First-principles data

Er4CdS2 (#63); DFT-r2SCAN; coherence length without defects in r2SCAN: 1702 nm; London penetration depth without defects in r2SCAN: 88 nm; product of λ and the phonons' mean square energy in r2SCAN: 102 meV²; logarithmic mean energy of the phonons that couple: 10.8 meV
Ba3Sn5 (#63); DFT-r2SCAN; volume: 36 Å³ per atom; vs lab value: volume 34.51 Å³/atom (diffraction)
Zr9Mo4Co (P63/mmc), (0001) surface, no spin; DFT-r2SCAN; surface energy: 2.1 J/m²
In2TeSe4 (#87); DFT-r2SCAN; calculated Kane energy of the transition across the least direct gap: 1.85 eV
Zr2PtAl3 (#166); DFT-r2SCAN; volume: 17 Å³ per atom
Fe4Ni3 (#2); DFT-r2SCAN; ratio of the second-greatest to the greatest of the three principal plasma energies: 0.99; share of sunlight that a flat surface absorbs: 35 %; transmittance of daylight through a film 10 nm thick: 19 %; plasmonic quality −ε1/ε2 at 633 nm: 0.14; reflectance at 633 nm: 59 %; contrast of the reflectance between polarisations at 633 nm: 3 points
Hf2GeSi (#38); r2SCAN, for the best-conducting or the mean polarisation (remark: above a zero of ε1 at 1.57 eV that is too damped to count); energy of the lowest plasmon for the best-conducting or the mean polarisation: 18.92 eV
BiIn4Se3 (#139); r2SCAN+rVV10; calculated band gap: 0.0 eV
CuRuO4 (Pnc2); r2SCAN+DMFT at 600 K; resistivity's change with a tenth of the assumed scattering rate: 68 %
Na6SrBr8 (#225); Boltzmann equation in r2SCAN; share of the lattice thermal conductivity that is tunnelling between modes at 300 K by the Boltzmann equation in r2SCAN: 17.70 %; ratio of the best direction's lattice thermal conductivity to the worst's at 300 K by the Boltzmann equation in r2SCAN: 1.00; lattice thermal conductivity in its worst direction at 300 K by the Boltzmann equation in r2SCAN: 0.97 W/(m K); mean width of the phonons, as a share of their frequency, at 300 K by the Boltzmann equation in r2SCAN: 7.78 %; mean lattice thermal conductivity at 300 K by the Boltzmann equation in r2SCAN: 0.97 W/(m K); mean lattice thermal conductivity in r2SCAN at 300 K in grains of 20 nm: 0.571 W/(m K)
Ba2La2Cu2Ti2O11 (#123); DFT-r2SCAN; density: 6.44 g/cm³; energy above competing phases: -18 meV/atom; cohesive energy: 6.13 eV/atom
Pd5ZnS (#123); linear response in r2SCAN; electron-phonon coupling λ: 0.31
Ag2Al2TeSe3 (C2); AMSET (on r2SCAN's bands); mobility of electrons in the photodiode: 340.7 cm²/(V s); mobility of holes in the photodiode: 26.6 cm²/(V s)
PbTiS2 (#166); r2SCAN+rVV10; volume: 22 Å³ per atom
Sc3Cu3Zn (Cmcm); Meep, on r2SCAN; wire-grid extinction ratio at 365 nm: 20.4 dB; wire-grid transmittance at 365 nm: 64 %
TlTmTe2 (R-3m); DFT-r2SCAN; lattice thermal conductivity along a at 300 K by the Boltzmann equation in r2SCAN: 1.05 W/(m K); lattice thermal conductivity along b at 300 K by the Boltzmann equation in r2SCAN: 1.05 W/(m K); lattice thermal conductivity along c at 300 K by the Boltzmann equation in r2SCAN: 0.79 W/(m K); free path beyond which half of the heat is carried at 300 K by the Boltzmann equation in r2SCAN: 10.7 nm; mean lattice thermal conductivity with one isotope of each element at 300 K by the Boltzmann equation in r2SCAN: 0.97 W/(m K); share of the heat-carrying phonons' scattering that is by four-phonon collisions at 300 K by the Boltzmann equation in r2SCAN: 21.7 %